Relaxed structures from a DFT study of AlN (P63mc) with Si on 2.78% of the Al sites (1.3×10²¹ cm⁻³); periodic array of neutral dopants, at the undoped r2SCAN lattice

They can include metastable forms, forms that only their symmetry keeps from distorting, and reference structures, such as a clean host or a free molecule. Many lattices were held, and may come from another functional.

A doped cell (35 Al, 36 N and 1 Si atoms), relaxed in r2SCAN on the undoped crystal's lattice:
72
Lattice="4.6606 -8.0724 0 -9.3212 0 0 0 0 -9.9581" pbc="T T T"
Si -4.661 -6.279 -9.94
Al -1.549 -6.267 -9.943
Al 1.549 -6.267 -9.943
Al -6.227 -3.59 -9.943
Al -3.095 -3.59 -9.943
Al 0 -3.588 -9.948
Al -7.776 -0.907 -9.943
Al -4.661 -0.897 -9.939
Al -1.546 -0.907 -9.943
N -4.661 -6.279 -8.156
N -1.555 -6.277 -8.053
N 1.555 -6.277 -8.053
N -6.215 -3.589 -8.053
N -3.107 -3.589 -8.053
N 0 -3.588 -8.05
N -7.769 -0.897 -8.053
N -1.552 -0.897 -8.053
N -4.661 -0.897 -8.042
Al -3.093 -7.183 -7.467
Al 0 -7.176 -7.456
Al 3.093 -7.183 -7.467
Al -4.661 -4.469 -7.467
Al -1.551 -4.483 -7.453
Al 1.551 -4.483 -7.453
Al -6.214 -1.794 -7.456
Al -3.108 -1.794 -7.456
Al 0 -1.797 -7.453
N -3.113 -7.172 -5.576
N 0 -7.173 -5.557
N 3.113 -7.172 -5.576
N -4.661 -4.492 -5.576
N -1.554 -4.485 -5.555
N 1.554 -4.485 -5.555
N -6.216 -1.795 -5.557
N -3.105 -1.795 -5.557
N 0 -1.794 -5.555
Al -4.661 -6.279 -4.978
Al -1.555 -6.277 -4.97
Al 1.554 -6.277 -4.97
Al -6.215 -3.589 -4.97
Al -3.107 -3.589 -4.97
Al 0 -3.588 -4.966
Al -7.769 -0.897 -4.97
Al -4.661 -0.897 -4.972
Al -1.552 -0.897 -4.97
N -4.661 -6.279 -3.086
N -1.56 -6.282 -3.062
N 1.56 -6.282 -3.062
N -6.208 -3.591 -3.062
N -3.113 -3.591 -3.062
N 0 -3.588 -3.066
N -7.768 -0.89 -3.062
N -4.661 -0.897 -3.074
N -1.553 -0.89 -3.062
Al -3.117 -7.17 -2.496
Al 0 -7.18 -2.485
Al 3.117 -7.17 -2.496
Al -4.661 -4.496 -2.496
Al -1.552 -4.484 -2.483
Al 1.552 -4.484 -2.483
Al -6.21 -1.791 -2.485
Al -3.111 -1.791 -2.485
Al 0 -1.795 -2.483
N 0 -7.177 -0.582
N -3.198 -7.123 -0.551
N 3.198 -7.123 -0.551
N -4.661 -4.589 -0.551
N -1.554 -4.485 -0.583
N 1.554 -4.485 -0.583
N -6.213 -1.793 -0.582
N -3.108 -1.793 -0.582
N 0 -1.793 -0.583

A doped cell (35 Al, 36 N and 1 Si atoms, net moment 1 μB), relaxed in r2SCAN on the undoped crystal's lattice:
72
Lattice="4.6606 -8.0724 0 -9.3212 0 0 0 0 -9.9581" pbc="T T T"
Al 0 -3.585 -9.956
Si -4.661 -6.48 -9.885
Al -6.218 -3.609 -9.945
Al -3.103 -3.609 -9.945
Al -4.661 -0.905 -9.945
Al -7.862 -0.849 -9.915
Al -1.459 -0.849 -9.915
N -4.661 -6.256 -8.088
N -1.556 -6.278 -8.06
N 1.556 -6.278 -8.06
N -6.215 -3.588 -8.051
N -3.106 -3.588 -8.051
N 0 -3.584 -8.051
N -7.756 -0.904 -8.017
N -4.661 -0.899 -8.045
N -1.565 -0.904 -8.017
Al -3.1 -7.185 -7.461
Al 0 -7.181 -7.468
Al 3.1 -7.185 -7.461
Al -4.661 -4.46 -7.465
Al -1.555 -4.481 -7.463
Al 1.555 -4.481 -7.463
Al -6.208 -1.798 -7.455
Al -3.113 -1.798 -7.455
Al 0 -1.79 -7.449
N -3.109 -7.17 -5.571
N 0 -7.18 -5.57
N 3.109 -7.17 -5.571
N -4.661 -4.483 -5.566
N -1.558 -4.482 -5.565
N 1.558 -4.482 -5.565
N -6.209 -1.801 -5.55
N -3.112 -1.801 -5.55
N 0 -1.794 -5.553
Al -4.661 -6.274 -4.982
Al -1.549 -6.275 -4.984
Al 1.549 -6.275 -4.984
Al -6.209 -3.59 -4.955
Al -3.112 -3.59 -4.955
Al 0 -3.591 -4.979
Al -7.763 -0.899 -4.976
Al -4.661 -0.901 -4.96
Al -1.558 -0.899 -4.976
N -4.661 -6.286 -3.097
N -1.545 -6.275 -3.091
N 1.545 -6.275 -3.091
N 0 -3.594 -3.089
N -7.763 -0.892 -3.075
N -4.661 -0.901 -3.059
N -1.558 -0.892 -3.075
N -6.203 -3.597 -3.044
N -3.118 -3.597 -3.044
Al -3.101 -7.163 -2.52
Al 0 -7.178 -2.489
Al 3.101 -7.163 -2.52
Al -1.549 -4.486 -2.483
Al 1.549 -4.486 -2.483
Al -6.219 -1.793 -2.457
Al -3.103 -1.793 -2.457
Al 0 -1.801 -2.5
Al -4.661 -4.523 -2.45
N 0 -7.178 -0.585
N -3.112 -7.099 -0.62
N 3.112 -7.099 -0.62
N -1.546 -4.482 -0.585
N 1.546 -4.482 -0.585
N -6.235 -1.79 -0.558
N -3.086 -1.79 -0.558
N 0 -1.834 -0.626
N -4.661 -4.649 -0.519
Al -1.539 -6.258 0
Al 1.539 -6.258 0
